DFT results

hexagonal LaCl₃, pressure: 6 GPa by r2SCAN meta-GGA -> computed smallest direct gap 4.595 eV; vs measured: LaCl3 (P63/m) at ambient pressure: band gap 7.0 eV
InAlO3 (R3), +0.75% biaxial strain in the (0001) plane by HSE06@PBE -> computed smallest direct gap 4.080 eV
TiSiO₄ (Cmmm, orthorhombic) by GGA-PBEsol -> computed smallest direct gap 0.993 eV
B₆P₅N (Cm, monoclinic), +4.5% [100]/[010] shear strain by GGA-PBEsol -> computed smallest direct gap 1.660 eV
wurtzite AlN by revPBE+D3(BJ) -> computed smallest direct gap 4.115 eV; vs measured: band gap 6.2 eV (adamantine, 300 K)
BeZnS₂ (P3m1, trigonal) by GW (G0W0 from PBE) -> computed smallest direct gap 4.396 eV
CdZn₃O₄ (Cm, monoclinic) by GLLB-SC -> computed smallest direct gap 1.661 eV; vs measured: CdZn3O4 (alloy, P63mc): band gap 2.46 eV (film, near-band-edge luminescence)
Zn₂SSe (P3m1, trigonal), under biaxial strain of +3% in the (112̄0) plane by r2SCAN meta-GGA -> computed smallest direct gap 1.611 eV
1T-SnSSe, under biaxial strain of +1.6% in the (0001) plane by GLLB-SC -> computed smallest direct gap 1.625 eV
Rb₂PdC₂ (P3̄m1, trigonal), at the lattice parameters of K₂PdC₂ by HSE06 hybrid DFT -> computed smallest direct gap 2.605 eV
Al₂NP (P3m1, trigonal) by PBE0 -> computed smallest direct gap 0.855 eV
AlBN₂ (P4̄m2, tetragonal), (110) plane strained biaxially by +2%, remaining dimensions unchanged by RPBE+D3 -> computed smallest direct gap 3.120 eV
CdZnSSe (P3m1), -3.6% uniaxial strain along [0001], other dimensions held by HSE06@PBE -> computed smallest direct gap 2.513 eV; vs measured: Cd0.5Zn0.5S0.5Se0.5 (wurtzite, P63mc): band gap 2.43 eV (film, 300 K, optical transmission)
HfZr₂TiS₈ (P4̄m2, tetragonal) by PBE0 -> computed smallest direct gap 1.883 eV
SrHF (F4̄3m, cubic) by HSE06@PBE -> computed smallest direct gap 5.977 eV
KYSn₂O₆ (Fm3̄m, cubic) by HSE06@PBE -> computed smallest direct gap 3.475 eV
gaspéite (NiCO₃) by GGA-PBEsol -> computed smallest direct gap 1.473 eV
Hf₂ZrSiO₈ (Cmmm, orthorhombic), at the lattice parameters of Hf₂ZrTiO₈ by WC -> computed smallest direct gap 2.354 eV
AgH2N (I-4) by GGA-PBEsol (remark: doubtful: the gap is so narrow that the bands may be crossed or inverted) -> computed smallest direct gap 0.062 eV
cubic perovskite CsCdCl₃ by GGA-PBE -> computed smallest direct gap 2.151 eV; vs measured: CsCdCl3 (P63/mmc): optical gap 4.75 eV (optical absorption)
tetragonal SnTiO₃ by HSEsol -> computed smallest direct gap 3.208 eV
HfZr2O6 (C2) by GGA-PBEsol -> computed smallest direct gap 4.712 eV
CsCl-type CsAu (Pm-3m), +2.4% uniaxial strain along [001], other dimensions held by PBE+D4 -> computed smallest direct gap 1.605 eV
ScInAlN₃ (Imm2, orthorhombic), -1.5% [100] uniaxial strain, lateral dimensions fixed by DFT-LDA -> computed smallest direct gap 1.865 eV